According to r2SCAN meta-GGA, a (100)-oriented surface of intermetallic NpBe13 (Fm-3c) (outermost layer a half-occupied layer of Np, subsurface 2 Be) has an out-of-plane displacement of outer neptunium atoms (positive away from the slab centre) of 0.01 Å.
According to r2SCAN meta-GGA, a (001)-oriented surface of hafnium monosilicide (Cmcm) (outermost layer HfSi, subsurface HfSi) has an average surface stress (fxx + fyy)/2 (positive in tension) of 1.7 N/m.
At the r²SCAN with HSE06 band edges level, silver zinc indium sulfide (AgZn2InS4) (I-42m) shows a p-type Fermi-level pinning energy relative to the valence band maximum of 0.64 eV and an n-type Fermi-level limit below the conduction band edge of 0.35 eV.
At the r²SCAN+rVV10 level, a (110)-oriented surface of C2H6N4O4PRb (Fdd2) (outermost layer H, subsurface O (out of O2H2), N, C (out of CH), H, H (out of CH), H, ON, OH2 (out of O2H2), 2 N and O) shows an out-of-plane displacement of outer hydrogen atoms (positive away from the slab centre) of 0.08 Å.
According to r²SCAN with HSE06 band edges, interstitial Ta (Ta_i) in natrotantite (Na2Ta4O11) (remark: further charges may be stable) has a photoluminescence linewidth at 300 K for recombination of a valence-band hole with the defect in charge state +3 of 0.62 eV.
At the HSE06 hybrid DFT level, a (110)-oriented surface of tantalum rhodium antimonide (Ta4Rh5Sb5) (I-4) (outermost layer a half-occupied layer of Sb, subsurface Rh, from the bulk band edges) shows an IP of 4.95 eV.
At the r²SCAN+rVV10 with HSE06 band edges level, a N vacancy defect (VN) in C6H4Ag2N8 (Pna21) (4a site at x = 0.15, y = 0.28, z = 0.47, in equilibrium with the competing phases the host would decompose into) (remark: further charges may be stable; Its formation energy is below zero at every Fermi level, so either the crystal takes up this defect in bulk, or a competing phase that would limit it isn't listed) shows an energy of formation for net charge +1 with the electron chemical potential at the VBM of -2.56 eV and an energy of formation for net charge 0 with the electron chemical potential at the VBM of -0.65 eV.
At the r2SCAN meta-GGA level, a (001)-oriented surface of MnP-type iridium monosilicide (Pnma) (outermost layer Si, subsurface Ir) shows a workfunction of 4.83 eV. Measurements on IrSi (Pnma) find a work function of 5.08 eV (photoemission in UHV).
At the HSE06 hybrid DFT level, the (112) surface of CuFe2InSe4 (I-42m) (ending in CuFe2In over Se, from the bulk band edges) shows an IP of 5.19 eV.
At the r²SCAN+U level, the (001) surface of ScCrO3 (Pnma) (ending in 2 O over O) shows a calculated surface gap of 2.17 eV.
According to r²SCAN+rVV10, the (10-1) surface of KLi2(OH)3 (P21/m) (ending in H over KH, from the bulk band edges) has an IP of 4.65 eV.
According to r2SCAN meta-GGA, intermetallic Cu5Ag2 (C2/m) has a cell volume per atom of 13.2 Å^3/atom.
At the HSE06 hybrid DFT level, a (010)-oriented surface of silver hafnium fluoride (AgHfF5) (Immm) (outermost layer F, subsurface AgHfF3, from the bulk band edges) shows a conduction band minimum below the vacuum level of 3.63 eV.
At the r²SCAN with HSE06 band edges level, a F dopant on a S site (FS) in olivine-type Mg2SnS4 (8d (0.17, 0.5, 0.24), at the defect's most favourable chemical potentials) (remark: further charges may be stable) shows an energy of defect formation with the Fermi level at the gap centre of 1.68 eV.
According to HSE06 hybrid DFT, zinc dichloride (P42/nmc) has a calculated Eg (1L) of 5.96 eV.
At the HSE06 hybrid DFT level, the (100) surface of FeNF2 (C2/m) (ending in N over N, from the bulk band edges) shows an IP of 6.57 eV.
According to r2SCAN meta-GGA, a (10-11)-oriented surface of AlB2-type gadolinium diboride (outermost layer B, subsurface Gd) has an out-of-plane displacement of outer boron atoms (positive away from the slab centre) of -0.34 Å.
At the r²SCAN with HSE06 band edges level, an In dopant on a Cd site (InCd) in cadmium arsenate (P21/c) (site multiplicity 4, Wyckoff letter e, coordinates 0.05 0.12 0.16) shows a transition level ε(+1/0) measured down from the CBM of 0.04 eV.
According to r²SCAN with HSE06 band edges, a vanadium dopant on a Cu site in AgCuCdSiS4 (I-4) has an emission FWHM at 300 K for electron capture in charge state +2 of 0.34 eV.
According to r²SCAN with HSE06 band edges, interstitial H in pseudowollastonite (CaSiO3) (C2/c) (in the growth that favours it most) has an energy of defect formation with the Fermi level at the gap centre of 1.08 eV.
At the r2SCAN meta-GGA level, interstitial F diffusion in boron arsenide (F-43m) (zinc-blende, q=-1) shows a migration barrier for 3D percolation of 0.84 eV.
According to r²SCAN with HSE06 band edges, a Cu vacancy defect (VCu) in copper hafnium selenide (Cu2HfSe3) (C2/m) (most favourable growth environment for this defect, position 4i, (x, y, z) = (0.29, 0, 0.56)) has an energy of defect formation with the Fermi level at the gap centre of -0.01 eV.
According to r²SCAN with HSE06 band edges, F on Se's site in ZnBe3Se4 (P-43m) has a transition level ε(+1/-1) measured from the VBM of 2.19 eV and a transition level ε(+1/-1) measured down from the CBM of 1.37 eV.
At the r²SCAN+rVV10 with HSE06 band edges level, Ag2CdGeTe3Se (Cm) shows a p-type Fermi-level pinning energy relative to the valence band maximum of 0.06 eV and an n-type Fermi-level limit below the conduction band edge of 0.18 eV.
According to r2SCAN meta-GGA, a (001)-oriented surface of Cs3La(N3)6 (P-1) (outermost layer N, subsurface N and CsN, from the bulk band edges) has an IP of 5.21 eV.
At the r²SCAN with HSE06 band edges level, a Te antisite on the Zn site (TeZn) in Zn2Te3O8 (C2/c) (at the defect's most favorable μ limit) (remark: further charges may be stable) shows an energy of formation for net charge +2 with the electron chemical potential at the VBM of -3.06 eV, an energy of formation for net charge +1 with the electron chemical potential at the VBM of 0.32 eV, an energy of formation for net charge 0 with the electron chemical potential at the VBM of 2.03 eV, an energy of formation for net charge -1 with the electron chemical potential at the VBM of 5.04 eV and an energy of formation for net charge -2 with the electron chemical potential at the VBM of 7.73 eV.
At the HSE06 hybrid DFT level, B on Si's site next to Ge on Si's site in beta-Si3N4 (P63/m) (remark: shallow levels aren't counted) shows a max. stable charge state of 0 e.
According to r2SCAN meta-GGA, an Al dopant on an In site (AlIn) in c-indium(III) oxide has a transition level ε(+1/0) measured from the VBM of -0.19 eV.
According to r2SCAN meta-GGA, a (100)-oriented surface of Ti2ON (P4/mmm) (outermost layer a half-occupied layer of TiO, subsurface TiN) has an average surface stress (fxx + fyy)/2 (positive in tension) of 2.0 N/m.
According to HSE06 hybrid DFT, Mg on Ga's site in zinc-blende GaSb (F-43m) has a transition level ε(0/-1) measured from the VBM of 0.02 eV and a transition level ε(0/-1) measured down from the CBM of 0.86 eV.
At the r²SCAN+rVV10 level, a (100)-oriented surface of Cu(OTf)2 (P-1) (outermost layer CS, subsurface OF) shows an E_surf of 0.12 J m-2.
According to r2SCAN meta-GGA, a configurationally random alloy of Cu0.125Ag0.875GaSe2 (I-42d) has a formation energy from the elements of -0.54 eV/atom.